crystal	space group	system	theory	mean atomic volume [Å³/atom]	observed
trigonal ScGdF6	P-3m1	-	SevenNet-l3i5+D3(BJ) (machine-learned potential)	13.9	-
trigonal ordered InSe0.5S0.5	P-3m1	P3m1 chemical order, 0% hetero-pairs	MACE-MPA-0+D3(BJ) (machine-learned potential)	28.8	-
SnGe5	P3m1	-	GFN1-xTB (tight binding)	25.6	-
cubic Sn3ScSi4	Pm-3m	(001) in-plane biaxial strain of +1.5%	GFN1-xTB (tight binding)	18.5	-
Ta3V8W	R3m	-1.2% biaxial strain in the (0001) plane	PET-OMat-S (machine-learned potential)	14.8	-
tetragonal B2PN	P-4m2	(001) in-plane biaxial strain of -2.4%	PBE+D3	8.3	-
orthorhombic Sn2CoAg5	Pmm2	-	MACE-MPA-0 (machine-learned potential)	18.4	-
orthorhombic Nb2HfPb3O9	Cmmm	(001) in-plane biaxial strain of +0.5%	PET-OMat-S (machine-learned potential)	14.1	-
orthorhombic ordered TiGa0.5Al0.5	Pmmm	(001) in-plane biaxial strain of -2%	PBE	15.7	-
W2MoGe2Si4	Cm	-3% uniaxial strain along [010]	PBEsol	13.6	-
tetragonal ordered Sn0.5Ge0.5	I-4m2	-	GFN1-xTB (tight binding)	20.0	-
rutile-type SiO2	-	-	BLYP+D4	7.9	volume 7.75 Å³/atom (diffraction)
orthorhombic Al2CuAgNi2	Amm2	(001) in-plane biaxial strain of +1.2%	PBEsol	15.2	-
trigonal TaSi2C3	P3m1	-	MACE-MPA-0 (machine-learned potential)	11.8	-
hexagonal CdCaAsCl	P-6m2	-	MACE-MPA-0 (machine-learned potential)	29.0	-
orthorhombic ordered HgSnSTe0.5Se0.5	Pmm2	-	PBE	26.3	-